DFT results

formula; symmetry; system; method; remark; result; experiment
monoclinic yttrium oxide; P2₁/m; -; DFT (PBEsol); -; orientationally averaged effective hole mass (harmonic average) 1.167 m_0; -
h-BN; P63/mmc; +1.5% uniaxial strain along [1-100], other dimensions held; rVV10; doubtful; orientationally averaged effective hole mass (harmonic average) 1.064 m_0; -
tetragonal Rb₂CaH₄ (rubidium calcium hydride); I4/mmm; -; r2SCAN meta-GGA; -; lowest zone-center optical phonon frequency (negative if imaginary) 59.16 cm⁻¹; -
monoclinic SnSi₅C₆; Cm; (001) biaxial strain, ε = +2.4%; DFT (PBE); -; conduction-band effective mass 0.44 m_0; -
monoclinic In₂GaAlO₆ (indium gallium aluminum oxide); Cm; under +3.38% shear between [100] and [010]; MACE-MPA-0 (machine-learned potential); -; "E_strained − E_unstrained 2.738 meV atom⁻¹; σ_shear 2.071 GPa"; -
L10 ZnPd; P4/mmm; -; DFT-LDA; -; "N(E) within ~0.2 eV of EF 0.204 states/eV per atom; ⟨vF⟩ 11.69 10⁵ m/s"; -
indium monoselenide; -; freestanding sheet; DFT-LDA; without LO-TO splitting; highest phonon wavenumber at q = 0 (without LO–TO splitting) 235 cm⁻¹; -
WHfTe4; P-6m2; on the lattice of WReTe4; LDA+SOC; -; N(E) within ~0.2 eV of EF 0.404 states/eV per atom; -
hexagonal close-packed yttrium; -; -; DFT (PBEsol); -; "a-axis length 3.598 angstrom; unit-cell parameter c 5.562 angstrom; density ρ 4.735 g/cm^3; mean distance to the closest neighbouring atom 3.471 angstrom"; a = 3.65, c = 5.73 Å (hcp, 298 K), density 4.46 g/cm³ (298 K, given as specific gravity)
orthorhombic intermetallic AgInBi; Imm2; under uniaxial strain of +2% in the [010] direction, other dimensions fixed; DFT (PBEsol); -; computed band gap Eg 0.00 eV; -
orthorhombic intermetallic EuCuAl; Amm2; -; PBE+U; -; maximum site-projected spin moment 6.770 μB; -
MoSi2-type Al₂Os; -; (001) biaxial strain, ε = +0.8%; r2SCAN meta-GGA; -; atomic volume 13.9 Å3/atom; -
wurtzite zinc oxide; -; -1% [11̄00] uniaxial strain; DFT-LDA; without LO-TO splitting; highest phonon wavenumber at q = 0 (without LO–TO splitting) 556 cm⁻¹; unstrained ZnO (P63mc): highest zone-centre phonon 551.7 cm⁻¹ (single crystal, 10 K, inelastic neutron scattering)
rhombohedral Ga₂NAs; R3m; under uniaxial strain of +1.5% in the [11̄00] direction, other dimensions fixed; MACE-MPA-0 (machine-learned potential); -; "E_strained − E_unstrained 1.267 meV atom⁻¹; uniaxial stress (tension positive) 1.573 GPa"; -
rhombohedral MnCdTe₂ (manganese cadmium telluride); R3m; -; DFT (PBEsol); not the ground state; magnetization M 1.25 μ_B/atom; -
NiSi2; Fm-3m; +1.2% biaxial strain in the (001) plane; r2SCAN meta-GGA; -; "N(E) within ~0.2 eV of EF 0.282 states/eV per atom; ⟨vF⟩ 7.391 10⁵ m/s"; -
VNiSi; F-43m; -; DFT-LDA; -; magnetization M 0.27 μ_B/atom; -
SbB7N8; P-6m2; -; vdW-DF2; -; N(E) within ~0.4 eV of EF 0.105 states/eV per atom; -
trigonal WMoTe₄ (tungsten molybdenum telluride); P3̄m1; (0001) biaxial strain, ε = +0.75%; rev-vdW-DF2; -; conduction-band effective mass 0.51 m_0; -
rhombohedral YSc₂InN₄ (yttrium scandium indium nitride); R3̄m; -2.4% [0001] uniaxial strain; DFT (PBEsol); -; atomic volume 12.1 Å3/atom; -
trigonal InAl₂Sb₃ (indium aluminum antimonide); P3m1; -; WC; -; atomic volume 30.7 Å3/atom; -
tetragonal TiZrSrBaO₆; P4₂/m; -; DFT (PBE); doubtful: it includes the strain energy of another functional's geometry; formation enthalpy -3.17 eV atom⁻¹; -
tetragonal intermetallic CoPtSn₄; P4/mmm; -; RPBE; -; formation enthalpy -0.12 eV atom⁻¹; -
tetragonal AgNiNbO₄ (silver nickel niobium oxide); P4₃22; -; PBE+U; -; atomic volume 12.9 Å3/atom; -